Simulation summary

Within optB88-vdW, MoNbS4 [#187] is found to have a density of states within about 0.4 eV of the Fermi level of 0.368 states/eV per atom.
Within GGA-PBEsol, indium [#139] is found to have a density of states within about 0.4 eV of the Fermi level of 0.424 states/eV per atom.
Within GGA-PBEsol, a neutral Al-on-Ni antisite in Ni2TiAl [Fm-3m] (32-atom cell) is found to have a density of states within about 0.4 eV of the Fermi level of 0.718 states/eV per atom.
A substitutional Al impurity at the Sn site (Al_{Sn}) (site 1 of 2) in MoS8Sn2W [#25] (1 out of 4) was studied in optB88-vdW, where its density of states within about 0.4 eV of the Fermi level equals 0.378 states/eV per atom.
Within GGA-PBE, AuCu5Sn2 [#38] is found to have a density of states within about 0.4 eV of the Fermi level of 0.280 states/eV per atom.
Within r²SCAN, a neutral Hf vacancy defect (v_{Hf}) in CHf2Sn MAX phase [#194] (cell size N_atoms = 32) is found to have a density of states within about 0.4 eV of the Fermi level of 0.288 states/eV per atom.
Within WC, a neutral Cu vacancy defect (v_{Cu}) in L11 CuNi (cell size N_atoms = 32) (remark: doubtful) is found to have a density of states within about 0.4 eV of the Fermi level of 0.987 states/eV per atom.
CGeSi6Sn4 [#6] was studied in rSCAN (remark: doubtful), where its density of states within about 0.4 eV of the Fermi level equals 0.165 states/eV per atom.
C substituting for N (next to 2 Mo and 4 Nb) in NbMoN2 [Pmm2] (12.5% C) was studied in GGA-PBEsol, where its density of states within about 0.4 eV of the Fermi level equals 0.322 states/eV per atom.
Within PBE+D3(BJ), a substitutional P impurity at the Si site (P_{Si}) (site 8 of 8) in C7GeSi8 [#6] (dopant: P, 12.5%) (remark: doubtful) is found to have a density of states within about 0.4 eV of the Fermi level of 0.172 states/eV per atom.
In the lab, Co3La2 (Cmce) shows an ordered moment of 0.35 μB (powder, for Co, neutron diffraction). Within GGA-PBE, Co3La2 [#64] is found to have a density of states within about 0.4 eV of the Fermi level of 1.077 states/eV per atom, a spin polarisation near the Fermi level of -32.04 % and a largest spin moment on one atom of 0.775 μB.
A substitutional Li impurity at the Cu site (Li_{Cu}) in a sheet of C2CuN2S2 (1 out of 5) was studied in r²SCAN, where its density of states within about 0.4 eV of the Fermi level equals 0.257 states/eV per atom.
Within GGA-PBEsol, CaGe2Pd2 [#139] is found to have a density of states within about 0.4 eV of the Fermi level of 0.517 states/eV per atom.
Within GGA-PBE, Br substituting for Te in PdTe2 [P-3m1] (under +0.8% of biaxial strain in the (0001) plane, 1 in 18) is found to have a density of states within about 0.4 eV of the Fermi level of 0.454 states/eV per atom.
Within RPBE+SOC, Ga substituting for Al (9-fold site) in NiAl3 [Pnma] (8.33% Ga) is found to have a density of states within about 0.4 eV of the Fermi level of 0.284 states/eV per atom.
Within GGA-PBE, Al2C3Ti5 MAX phase is found to have a density of states within about 0.4 eV of the Fermi level of 0.337 states/eV per atom.
Within GGA-PBEsol, a substitutional Zn impurity at the Fe site (Zn_{Fe}) in CoFeNiPt [#10] (dopant: Zn, 12.5%) is found to have a density of states within about 0.4 eV of the Fermi level of 0.980 states/eV per atom, a spin polarisation near the Fermi level of -48.38 %, a net spin moment of the cell of 39.63 μB and a largest spin moment on one atom of 2.852 μB.
Within GGA-PBE, a substitutional Co dopant (Co_{Ru}) in hcp ruthenium (1 out of 36) is found to have a density of states within about 0.4 eV of the Fermi level of 0.847 states/eV per atom, a net spin moment of the cell of 0.019 μB and a largest spin moment on one atom of 0.017 μB.
A substitutional Ga impurity at the Si site (Ga_{Si}) in Si2TiW [#187] (dopant: Ga, 25%) was studied in GGA-PBEsol, where its density of states within about 0.4 eV of the Fermi level equals 0.566 states/eV per atom.
Within LDA, TiTaVC3 [I4mm] is found to have a density of states within about 0.4 eV of the Fermi level of 0.437 states/eV per atom.
Experimentally, Ni (Fm-3m) has an ordered moment of 0.6 μB (for Ni, reduced to saturation at 0 K). Within SCAN, fcc nickel is found to have a density of states within about 0.4 eV of the Fermi level of 1.146 states/eV per atom, a spin polarisation near the Fermi level of -73.31 % and a largest spin moment on one atom of 0.722 μB.
Within GGA-PBEsol, the (10-10) surface of WN [P63mc] (5.0 Å film) (remark: doubtful) is found to have a density of states within about 0.4 eV of the Fermi level of 0.796 states/eV per atom.
Within GGA-PBE, a neutral N vacancy in TaNbCN [P3m1] (36-atom cell) is found to have a density of states within about 0.4 eV of the Fermi level of 0.474 states/eV per atom.
TaVN2 [P-6] was studied in rev-vdW-DF2, where its density of states within about 0.4 eV of the Fermi level equals 0.227 states/eV per atom.
thiospinel nickel cobalt sulfide was studied in GGA-PBE, where its density of states within about 0.4 eV of the Fermi level equals 0.540 states/eV per atom.
copper(I) phosphide [#165] was studied in GGA-PBE, where its density of states within about 0.4 eV of the Fermi level equals 0.157 states/eV per atom.
A neutral N vacancy defect (v_{N}) in MoN2W [#194] (cell size N_atoms = 32) was studied in r²SCAN, where its density of states within about 0.4 eV of the Fermi level equals 0.363 states/eV per atom.
Within GGA-PBEsol, a neutral W vacancy defect (v_{W}) in CMoW [#18] (cell size N_atoms = 24) is found to have a density of states within about 0.4 eV of the Fermi level of 0.498 states/eV per atom.
Within GGA-PBEsol, Co2LiO4 [#74] is found to have a density of states within about 0.4 eV of the Fermi level of 0.608 states/eV per atom and a largest spin moment on one atom of 2.296 μB.
Within GGA-PBE, a neutral S vacancy defect (v_{S}) in MoS2Se2Ta [#187] (cell size N_atoms = 24) is found to have a density of states within about 0.4 eV of the Fermi level of 0.254 states/eV per atom.
omega-phase hafnium was studied in GGA-PBE, where its density of states within about 0.4 eV of the Fermi level equals 0.887 states/eV per atom.
A substitutional S impurity at the Te site (S_{Te}) in marcasite iron ditelluride [#58] (1 out of 16) was studied in GGA-PBE, where its density of states within about 0.4 eV of the Fermi level equals 0.343 states/eV per atom.